Calculated properties

ZrSnS4 in I-4; DFT (LDA); electron band mass: 0.67 m_e
InAl2Sb3 in Imm2, #44; GW (G₀W₀@PBEsol); calculated minimum direct band gap: 1.184 eV
rock-salt strontium monosulfide in Fm-3m, #225; AM05; calculated band gap: 2.4 eV [measured: band gap 4.1 eV]
MgGa2GeN4 in I-4, +0.75% biaxial strain in the (001) plane; DFT-PBEsol; lowest optical phonon frequency at Γ (imaginary shown as negative): 200.2 cm^-1
beta-tetraphosphorus pentasulfide, under 1 GPa pressure; r2SCAN+D3(BJ); mean atomic volume: 21 Å³ per atom [measured: P4S5 (P21/m) at ambient pressure: volume 23.20 Å³/atom (diffraction)]
In3ScO6 in R-3, #148, ordered R-3 structure with 50% unlike-atom pairs; DFT (LDA) (remark: doubtful: it includes the strain energy of another functional's geometry); relative energy vs. R3 ordering: 2.051 meV/atom
Mg7La in P4/mmm, #123, biaxially strained by -1% in the (001) plane; PBE+D4; mean atomic volume: 25 Å³ per atom
BiRuAl2O6 in R3, #146; DFT-PBEsol; mean atomic volume: 10 Å³ per atom
MgGaAlO4 in Imma, #74, biaxially strained by +3% in the (001) plane; DFT-PBEsol; mean atomic volume: 10 Å³ per atom
antifluorite dimagnesium germanide, under 3 GPa pressure; DFT-HSE06; calculated minimum direct band gap: 2.139 eV [measured: Mg2Ge (antifluorite, Fm-3m) at ambient pressure: smallest direct gap 1.64 eV (E0 transition at k = 0, tentative assignment, electroreflectance)]
ordered In0.25Al0.75Sb in Amm2, #38, uniaxial strain ε = +1% along [001]; DFT-PBE; lattice parameter a: 4.462 Å; b lattice parameter: 8.929 Å; lattice constant c: 12.76 Å; crystal density: 4.459 g cm⁻³; average distance from each atom to its closest neighbor: 2.719 Å; shortest center-to-vertex distance in the Sb coordination polyhedron: 2.684 Å
La2BiAlO6 in P-6m2, #187; MACE-MPA-0 (machine-learned potential); mean atomic volume: 16 Å³ per atom